Benchmark for C8H18Cl4Si2 (P-1)

### Volume
| source | value | notes |
|---|---|---|
| r2SCAN+rVV10 | 11.24 Å³/atom | calculated |
| measured | 11.92 Å³/atom | 150 K, diffraction |